We ran DFT (PBEsol) on SrZrWO₆ [P312] and found that its calculated band gap is 3.6 eV.

We ran HSE06 hybrid DFT on Au₂HgSiS₃Se [Cm] (remark: doubtful: it relaxed to a cell whose proportions differ from the given one's by over 8%) and found that its calculated smallest direct gap is 1.579 eV.

When Mg2MnCdSeTe3 [Pm] is calculated with MACE-MPA-0 (machine-learned potential) (remark: not the ground state), the lowest optical phonon at the zone centre (negative if imaginary) is 32.35 cm⁻¹.

When Mg₅TeSe₄ [Immm] is calculated with r2SCAN meta-GGA, the volume is 22 Å³ per atom.

When Mn₄AuC₂As [P6̄m2] is calculated with PBEsol+SOC, the largest spin moment on one atom is 2.473 μB and the largest orbital moment on one atom, in size is 0.039 μB.

We ran DFT (PBEsol) on Ba2TlSbO6 [R-3] and found that its formation energy is -2.0 eV per atom.

When InGa₂Se₄ [P4̄2m] ((100)-plane biaxial strain: +1.2%) is calculated with DFT (PBEsol), the volume is 27 Å³ per atom.

Experimentally, ScSi2 (P6/mmm) has a = 3.66, c = 3.87 Å (diffraction). We ran r2SCAN meta-GGA on scandium disilicide [P6/mmm] and found that its density is 3.318 g/cm³, its mean distance to the nearest neighbour is 2.520 Å, its lattice constant a is 3.996 Å, its lattice constant c is 3.659 Å and its shortest distance from Sc to another atom is 2.944 Å.

When C₃HBrTe₃ [P2₁/c] (pressure: 4 GPa) is calculated with rVV10, the calculated band gap is 0.5 eV.

We ran r2SCAN meta-GGA on Al2In6P2Sb5As [Cm] and found that its formation energy is -0.3 eV per atom.

When SrCa₂Ni₉ [R3̄m] is calculated with DFT (PBEsol) (remark: doubtful: the average over energy may be far from the value at the Fermi level itself, and can even change the other way), the density of states within about 0.4 eV of the Fermi level is 1.128 states/eV per atom.

We ran DFT (PBEsol) on TaNb₂Mo₈ [C2/m] and found that its calculated band gap is 0.0 eV.